Simulation summary

Compound  Space group  System  Method  Volume [Å³ per atom]  lab value
4H-SiC  P63mc  -2.4% biaxial strain in the (0001) plane  PBEsol+D3(BJ)  10  unstrained SiC (24-layer polytype, R3m): volume 10.37 Å³/atom (diffraction)
MgAg<sub>2</sub>SnS<sub>4</sub>  P-42m  -  SOGGA  23  -
LaYC<sub>4</sub>  Cmmm  -  WC  15  -
LaAsTe  P4/nmm  -  GGA-PBEsol  27  LaAsTe (Pnma): volume 28.05 Å³/atom (153 K, diffraction)
Cs<sub>3</sub>TaSe<sub>2</sub>Po<sub>2</sub>  Fmm2  -  GGA-PBEsol  45  -
Co<sub>3</sub>Ag<sub>2</sub>Cu<sub>3</sub>  P3m1  -  HSE  14  -
BSiSbN<sub>4</sub>  R3  -  GGA-PBEsol  15  -
Y4BiP2Se  P2/m  -  MACE-MPA-0 (machine-learned potential)  25  -
V<sub>2</sub>Sn  I4/mmm  at a pressure of 3 GPa  r²SCAN+SOC  15  -
Ni<sub>2</sub>In  Fd-3m  -  SevenNet-l3i5 (machine-learned potential)  14  Ni2In (P63/mmc): volume 13.56 Å³/atom (diffraction)
Al2PSb  C2/m  -  PET-OMat-S (machine-learned potential)  20  -
Sn<sub>3</sub>PbSi<sub>2</sub>  Imm2  -  PET-OMAD-S (machine-learned potential)  30  -
Pb<sub>2</sub>HgSeTe<sub>2</sub>  Imm2  -  LDA  29  -
L12 Ni<sub>3</sub>Ge  -  -  rSCAN  11  -
BaSrC<sub>2</sub>O<sub>6</sub>  P2<sub>1</sub>/m  -  GGA-PBEsol  14  -
xenotime-type lutetium(III) phosphate  -  [001] axis strained uniaxially by -1.5%  GGA-PBEsol  11  unstrained LuPO4 (I41/amd): volume 11.40 Å³/atom (diffraction)
Cd5S3Te2  I-4m2  -  HSE  29  -
Rb2Na2HfTe4  C222  -  HSE  44  -
ZrRuCoGa  F-43m  -  r²SCAN  14  -
Sc<sub>3</sub>PtNi<sub>2</sub>  P4/mmm  -  vdW-DF  17  -
hcp Al  P63/mmc  -1.6% uniaxial strain along [0001]  SevenNet-0 (machine-learned potential)  16  unstrained Al (Fm-3m): volume 16.41 Å³/atom (diffraction)
La3YO  Pm-3m  at 1 GPa  MACE-MPA-0 (machine-learned potential)  27  -
RbMgSbI<sub>6</sub>  P312  at a pressure of 8 GPa  vdW-DF-C09  33  -
Sr2Ca2Mg2P2BiSb  Cm  -  r²SCAN+D3(BJ)-ATM+SOC  29  -